Simulation summary

## Ti8Fe6IrRh (space group I4/mmm)
PBEsol results
net magnetic moment μ: 0.06 μB per atom

## Nb3TiS4Se4 (space group P3m1, trigonal)
vdW-DF-cx results
net magnetic moment μ: 0.00 μB per atom

## C18H12Br4 (space group P-1, triclinic)
HSE06+D3(BJ) results
calculated direct gap Eg,dir: 2.083 eV
hole eff. mass (directional harmonic avg.): 0.592 mₑ

## GaSCl (space group Amm2, orthorhombic), +0.75% biaxial strain in the (001) plane
rev-vdW-DF2 results
hole eff. mass (directional harmonic avg.): 1.706 mₑ
E_strained − E_unstrained: 0.346 meV/atom
mean in-plane stress (negative in compression): 0.522 GPa

## InB4P3Sb2 (space group R3m, rhombohedral), on the lattice of InB4P3As2
rev-vdW-DF2 results
reflectance at 589 nm: 38.06 %
RI at 589 nm: 2.748
absorption index k at 589 nm: 1.924
RI at 193 nm: 1.804
absorption index k at 193 nm: 2.972

## Ni5PdIn2 (space group I4/mmm)
PBEsol+SOC results
net magnetic moment μ: 0.17 μB per atom

## NiCuScGe2 (space group I-4m2, tetragonal), on the lattice of YCuNiGe2
PBEsol+SOC results
N(E) within ~0.2 eV of EF: 0.426 states/eV per atom

## Au3Ni (space group I4/mmm, tetragonal)
PBEsol+SOC results
calculated bandgap energy: 0.00 eV

## W2Nb2S7Se (space group P3m1, trigonal)
LDA (VWN) results
N(E) within ~0.4 eV of EF: 0.378 states/eV per atom

## NiCoFe2B4 (space group Amm2, orthorhombic)
PET-OMat-S (machine-learned potential) results
remark: without LO-TO splitting
top zone-centre optical mode: 733 1/cm

## NiSe2 (space group P-3m1, trigonal)
LDA results
average volume per atom: 16.7 Å³/atom
observed: NiSe2 (Pa-3): volume 17.65 Å³/atom (diffraction)

## Al2Ir (space group Fm-3m, cubic)
PBEsol results
N(E) within ~0.2 eV of EF: 0.419 states/eV per atom
mean carrier speed at the Fermi energy: 8.494 10⁵ m/s
VRH shear modulus G: 42.46 GPa
isotropic Young's modulus in the Voigt–Reuss–Hill (VRH) scheme: 116.4 GPa
elastic stiffness constant C11: 200.4 GPa
elastic stiffness constant C12: 123.9 GPa

## Al3Ga5Se7S (space group P3m1, trigonal), at 0.5 GPa
rev-vdW-DF2 results
conduction-band effective mass: 0.19 mₑ

## In3P2As (space group I-4m2, tetragonal)
MACE-MPA-0 (machine-learned potential) results
VRH shear modulus G: 26.14 GPa
isotropic Young's modulus in the Voigt–Reuss–Hill (VRH) scheme: 69.01 GPa
elastic stiffness constant C11: 104.9 GPa
elastic stiffness constant C12: 33.52 GPa
elastic stiffness constant C13: 52.73 GPa
elastic stiffness constant C33: 86.80 GPa

## Ga2PtNiN (space group P4/mmm), at 10 GPa
HSE06 results
calculated bandgap energy: 0.00 eV

## NiPd3Fe3Mn (space group Pmm2, orthorhombic), +1.6% biaxial strain in the (001) plane
SevenNet-l3i5 (machine-learned potential) results
E_strained − E_unstrained: 5.950 meV/atom
mean in-plane stress (negative in compression): 4.561 GPa

## ferberite (WFeO4) (space group P2/c, monoclinic), +0.75% biaxial strain in the (001) plane
PBEsol+DMFT results
max. long-lived d moment (PM state): 3.795 Bohr magnetons
max. instantaneous d moment: 3.827 Bohr magnetons

## Co6FePt (space group Cmmm, orthorhombic)
r²SCAN results
K0: 206 GPa

## CdPbSe2 (space group P4/mmm, tetragonal), on the lattice of PbHgSe2
r²SCAN results
N(E) within ~0.2 eV of EF: 0.330 states/eV per atom

## Sb3S2 (space group I4/mmm, tetragonal)
HSE03+SOC results
calculated bandgap energy: 0.00 eV

## BaCu3O4 (space group Cmmm), +2.25% uniaxial strain along [001], other dimensions held
MACE-MPA-0 (machine-learned potential) results
E_strained − E_unstrained: 1.635 meV/atom
σ_uniaxial (tensile > 0): 1.453 GPa

## ZrMo3S5Te3 (space group P3m1)
HSE06+D3(BJ) results
net magnetic moment μ: 0.07 μB per atom

## HfSe3 (space group Cmcm, orthorhombic)
PET-OMAD-S (machine-learned potential) results
remark: doubtful: it includes the strain energy of another functional's geometry
enthalpy of formation: -1.03 eV atom⁻¹

## BiAlSr2O6 (space group I4/m, tetragonal)
HSE06 results
average volume per atom: 12.5 Å³/atom

## ZnCoIr2 (space group C2/m, monoclinic), spins 120° spiral
r²SCAN results
N(E) within ~0.4 eV of EF: 1.013 states/eV per atom
max. atomic spin moment ms: 1.864 Bohr magnetons

## Co5Ge3 (space group Cmmm, orthorhombic), +2.4% biaxial strain in the (010) plane
GAM results
N(E) within ~0.2 eV of EF: 0.947 states/eV per atom
spin polarisation near the Fermi level: -42.47 %
max. atomic spin moment ms: 1.246 Bohr magnetons

## SnC9Si2 (space group P-4m2, tetragonal), +1.2% uniaxial strain along [110]
PET-MAD-S 1.6 (machine-learned potential) results
average volume per atom: 8.6 Å³/atom

## Li6TiY2 (space group P6/mmm, hexagonal)
PBEsol results
lowest optical-branch frequency at the BZ center (negative for an imaginary mode): 42.36 1/cm

## Cd4PbS5 (space group I4/mmm, tetragonal)
r²SCAN results
enthalpy of formation: -0.67 eV atom⁻¹

## MoIrCu4 (space group F-43m)
PBEsol results
Hill-averaged Poisson ratio: 0.322
isotropic aggregate VP: 5.461 km/s
transverse elastic wave velocity in the polycrystal: 2.800 km/s
θD from elastic constants: 405.9 K

## CoCa2O3 (space group C2/m, monoclinic)
rigid-ion Morse (force field) results
remark: not the ground state
K0: 125 GPa

## Bi2Sn2Mg (space group Cmc2_1, orthorhombic)
r²SCAN results
N(E) within ~0.2 eV of EF: 0.393 states/eV per atom